Simulation summary

HSE06 gives rhombohedral GeSi6C (R3m) a calculated electronic band gap of 0.00 eV.
HSE12 gives rhombohedral VFeF6 (R-3) (remark: doubtful) a calculated electronic band gap of 3.49 eV.
TPSS predicts that tetragonal rubidium azide (RbN3) (P4/mmm) has a calculated electronic band gap of 4.05 eV.
HSE12 gives orthorhombic InGa3Al2As6 (Pmm2) (on the lattice of InGa3Al2P6) a calculated electronic band gap of 1.88 eV.
LMBJ gives orthorhombic AgZn2AlS2O2 (Fmm2) a calculated electronic band gap of 1.62 eV.
PBEsol gives cubic ordered PdAl0.75In1.25 (P-43m) a calculated electronic band gap of 0.00 eV.
HSE06 predicts that orthorhombic W5Al (Cmmm) has a calculated electronic band gap of 0.00 eV.
LDA gives LaTa2Ir2 (Fmmm) a calculated electronic band gap of 0.00 eV.
DD-RSH-CAM predicts that trigonal ordered ZnS0.25Se0.75 (P3m1) (at 6 GPa) has a calculated electronic band gap of 3.40 eV.
r²SCAN+rVV10 gives tetragonal Hg2SnGeAs4 (I-4) a calculated electronic band gap of 0.00 eV.
r²SCAN gives rhombohedral CdLa2VO6 (R-3) (on the lattice of MgLa2VO6) a calculated electronic band gap of 0.59 eV.
PBEsol gives ilmenite-type ZnSnO3 (R-3) a calculated electronic band gap of 1.44 eV. In the lab, it shows a band gap of 3.7 eV (powder, optical absorption).